Simulation summary

DFT-r2SCAN predicts that Hf1 Mg1 N4 Sc2 (space group P2/m) (+3% uniaxial strain along [100]) has a lattice constant a of 5.626 Å, a lattice constant b of 3.165 Å, a lattice constant c of 5.482 Å, a density of 6.313 g/cm³, a mean distance to the nearest neighbour of 2.235 Å and a shortest distance from Sc to its first shell of neighbours of 2.226 Å.

DFT-HSE06 predicts that Ag1 Ba1 Bi1 Se3 (space group P21/m) has a lattice constant a of 8.833 Å, a lattice constant b of 4.314 Å, a lattice constant c of 9.511 Å, a density of 6.545 g/cm³, a mean distance to the nearest neighbour of 2.871 Å and a β of the conventional cell of 104.6 °.

DFT-PBEsol predicts that Hf1 O8 Ti1 Zr2 (space group Pm) has a lattice constant a of 6.344 Å, a lattice constant b of 3.947 Å, a lattice constant c of 9.462 Å, a density of 3.763 g/cm³, a mean distance to the nearest neighbour of 1.931 Å and a β of the conventional cell of 90.07 °.

DFT-HSE06 predicts that Cs2Al2As2S (space group C2/m) has a lattice constant a of 13.31 Å, a lattice constant b of 4.090 Å, a lattice constant c of 8.860 Å, a density of 3.997 g/cm³, a mean distance to the nearest neighbour of 2.671 Å and a β of the conventional cell of 120.2 °.

DFT-r2SCAN gives Al2 In1 N4 Sc1 (space group R-3m) a lattice constant a of 3.057 Å, a lattice constant c of 30.07 Å, a density of 5.520 g/cm³, a mean distance to the nearest neighbour of 2.127 Å, a shortest distance from In to its first shell of neighbours of 2.284 Å and a longest distance from In to its first shell of neighbours of 2.284 Å.

DFT-r2SCAN gives potassium hexafluoroantimonate (space group R-3) (remark: doubtful: two programs disagree under PBEsol) a lattice constant a of 7.445 Å and a lattice constant c of 7.445 Å.

DFT-r2SCAN predicts that La1 Mo1 O6 Ra2 (space group Fm-3m) has a lattice constant a of 8.694 Å, a density of 7.912 g/cm³, a mean distance to the nearest neighbour of 2.232 Å, a shortest distance from O to its first shell of neighbours of 1.968 Å and a longest distance from O to its first shell of neighbours of 1.968 Å.

DFT-r2SCAN predicts that In1 Mg2 N1 (space group R-3m) has a lattice constant a of 3.219 Å, a lattice constant c of 22.66 Å, a density of 4.347 g/cm³ and a mean distance to the nearest neighbour of 2.396 Å.

DFT-r2SCAN predicts that Nb10 Pb1 Sn1 (space group C2/m) has a lattice constant a of 9.301 Å, a lattice constant b of 6.979 Å, a lattice constant c of 7.291 Å, a density of 9.292 g/cm³, a mean distance to the nearest neighbour of 2.844 Å and a β of the conventional cell of 108.6 °.

DFT-r2SCAN gives HfO2 (space group Pca21) a lattice constant a of 5.222 Å, a lattice constant b of 5.008 Å, a lattice constant c of 5.037 Å, a density of 10.61 g/cm³, a mean distance to the nearest neighbour of 2.052 Å and a shortest distance from O to its first shell of neighbours of 2.025 Å. Experimentally, HfO2 (tetragonal, P42/nmc) has a density of 10.01 g/cm³ (theoretical density).

DFT-HSE06 gives AcAgOSe (space group P4/nmm) a lattice constant a of 4.242 Å, a lattice constant c of 9.492 Å, a density of 8.359 g/cm³ and a mean distance to the nearest neighbour of 2.619 Å.

DFT-r2SCAN predicts that Ba1 Mo2 O8 Sr1 (space group I-4m2) has a lattice constant a of 7.859 Å, a lattice constant c of 6.987 Å, a density of 4.193 g/cm³, a mean distance to the nearest neighbour of 1.911 Å and a mean distance from Mo to its 4 nearest neighbours of 1.769 Å.

DFT-r2SCAN gives Pd1 Pt1 Ta2 (space group Cmmm) (+0.5% biaxial strain in the (001) plane) a lattice constant a of 5.642 Å, a lattice constant b of 8.236 Å, a lattice constant c of 2.789 Å, a density of 17.00 g/cm³, a mean distance to the nearest neighbour of 2.789 Å and a shortest distance from Pt to its first shell of neighbours of 2.789 Å.

DFT-r2SCAN gives Ag3 Se4 Ti1 (space group P-43m) a lattice constant a of 6.210 Å, a density of 4.767 g/cm³ and a mean distance to the nearest neighbour of 2.502 Å.

DFT-r2SCAN gives GaAl3N4 (space group P3m1) (at 20 GPa) a lattice constant a of 3.045 Å, a lattice constant c of 9.779 Å, a density of 4.371 g/cm³, a mean distance to the nearest neighbour of 1.848 Å, a shortest distance from Ga to its first shell of neighbours of 1.875 Å and a longest distance from Ga to its first shell of neighbours of 1.915 Å.

DFT-PBEsol gives Co1 Nb2 Ni3 (space group R-3m) a lattice constant a of 4.712 Å, a lattice constant c of 11.66 Å, a density of 9.350 g/cm³, a mean distance to the nearest neighbour of 2.494 Å, a shortest distance from Co to its first shell of neighbours of 2.372 Å and a longest distance from Co to its first shell of neighbours of 2.372 Å.

DFT-r2SCAN gives Ag3Cu (space group P4/mmm) a lattice constant a of 2.860 Å, a lattice constant c of 7.760 Å, a density of 10.13 g/cm³ and a mean distance to the nearest neighbour of 2.733 Å.

DFT-r2SCAN gives Au1 Pd1 Sn4 (space group P4/mmm) a lattice constant a of 4.648 Å, a lattice constant c of 6.647 Å, a density of 8.998 g/cm³ and a mean distance to the nearest neighbour of 2.835 Å.

DFT-r2SCAN predicts that Ti2Se3 (space group R-3c) (-0.5% biaxial strain in the (0001) plane) has a lattice constant a of 6.363 Å, a lattice constant c of 17.63 Å, a density of 5.362 g/cm³, a mean distance to the nearest neighbour of 2.550 Å, a shortest distance from Ti to its first shell of neighbours of 2.550 Å and a longest distance from Ti to its first shell of neighbours of 2.819 Å.

DFT-r2SCAN gives MgB2C2 (space group Pnnm) a lattice constant a of 4.617 Å, a lattice constant b of 7.183 Å, a lattice constant c of 2.766 Å, a density of 2.533 g/cm³, a mean distance to the nearest neighbour of 1.720 Å and a shortest distance from Mg to its first shell of neighbours of 2.320 Å.

DFT-r2SCAN predicts that Ca1 Cu2 Mg2 (space group I4/mmm) has a lattice constant a of 4.193 Å, a lattice constant c of 11.62 Å, a density of 3.506 g/cm³ and a mean distance to the nearest neighbour of 2.671 Å.

DFT-r2SCAN gives Al2 W1 (space group Cmcm) a lattice constant a of 3.708 Å, a lattice constant b of 13.19 Å, a lattice constant c of 3.679 Å, a density of 8.776 g/cm³ and a mean distance to the nearest neighbour of 2.618 Å.

DFT-r2SCAN gives Ca1 Co2 Sb1 Si1 (space group I4mm) a lattice constant a of 3.975 Å, a lattice constant c of 10.77 Å, a density of 6.007 g/cm³, a mean distance to the nearest neighbour of 2.460 Å, a shortest distance from Sb to its first shell of neighbours of 2.484 Å and a longest distance from Sb to its first shell of neighbours of 2.484 Å.

DFT-r2SCAN gives B2 TiRu (space group Pm-3m) a lattice constant a of 3.066 Å, a density of 8.577 g/cm³, a mean distance to the nearest neighbour of 2.656 Å, a shortest distance from Ti to its first shell of neighbours of 2.656 Å and a longest distance from Ti to its first shell of neighbours of 2.656 Å. In the lab, it shows a = 3.06 Å (CsCl type).

DFT-r2SCAN gives Al3 As2 In1 N2 (space group P3m1) (at 5 GPa) a lattice constant a of 3.603 Å, a lattice constant c of 11.93 Å, a density of 4.625 g/cm³, a mean distance to the nearest neighbour of 2.136 Å, a shortest distance from As to its first shell of neighbours of 2.314 Å and a longest distance from As to its first shell of neighbours of 2.400 Å.

DFT-r2SCAN predicts that Al1 As3 B2 (space group I-4m2) (at 2.5 GPa) has a lattice constant a of 3.533 Å, a lattice constant c of 15.57 Å, a density of 4.671 g/cm³, a mean distance to the nearest neighbour of 2.154 Å, a shortest distance from Al to its first shell of neighbours of 2.370 Å and a longest distance from Al to its first shell of neighbours of 2.370 Å.

DFT-r2SCAN gives scandium oxysulfide (space group P-3m1) a lattice constant a of 3.541 Å, a lattice constant c of 6.268 Å, a density of 3.757 g/cm³, a mean distance to the nearest neighbour of 2.233 Å, a shortest distance from O to its first shell of neighbours of 2.112 Å and a longest distance from O to its first shell of neighbours of 2.154 Å.

DFT-r2SCAN predicts that Cu2HgGeTe2SSe (space group Cm) (+1.2% uniaxial strain along [001]) has a lattice constant a of 8.370 Å, a lattice constant b of 8.398 Å, a lattice constant c of 7.116 Å, a density of 6.328 g/cm³, a mean distance to the nearest neighbour of 2.432 Å and a shortest distance from Ge to its first shell of neighbours of 2.294 Å.

DFT-r2SCAN predicts that Cs1 F4 O2 Os1 Rb1 (space group Cm) (-3% biaxial strain in the (001) plane) has a lattice constant a of 10.11 Å, a lattice constant b of 6.068 Å, a lattice constant c of 5.064 Å, a density of 5.524 g/cm³, a mean distance to the nearest neighbour of 2.120 Å and a shortest distance from Cs to its first shell of neighbours of 2.991 Å.

DFT-HSE06 predicts that Mg2CdHgTe4 (space group P3m1) (-1% biaxial strain in the (0001) plane) has a lattice constant a of 4.564 Å, a lattice constant c of 15.15 Å, a density of 5.299 g/cm³, a mean distance to the nearest neighbour of 2.805 Å, a shortest distance from Te to its first shell of neighbours of 2.792 Å and a longest distance from Te to its first shell of neighbours of 2.844 Å.

DFT-r2SCAN gives Mo1 Pt2 (space group Immm) (-3% uniaxial strain along [010]) a lattice constant a of 2.798 Å, a lattice constant b of 3.837 Å, a lattice constant c of 8.388 Å, a density of 17.93 g/cm³, a mean distance to the nearest neighbour of 2.733 Å and a shortest distance from Mo to its first shell of neighbours of 2.739 Å. When Mo1 Pt2 (Immm) is measured, a = 2.748, b = 3.915, c = 8.238 Å (diffraction, on the paper's own axes).

DFT-r2SCAN gives ScAgZnAl (space group F-43m) a lattice constant a of 6.466 Å, a density of 6.024 g/cm³, a mean distance to the nearest neighbour of 2.800 Å, a shortest distance from Zn to its first shell of neighbours of 2.800 Å and a longest distance from Zn to its first shell of neighbours of 2.800 Å.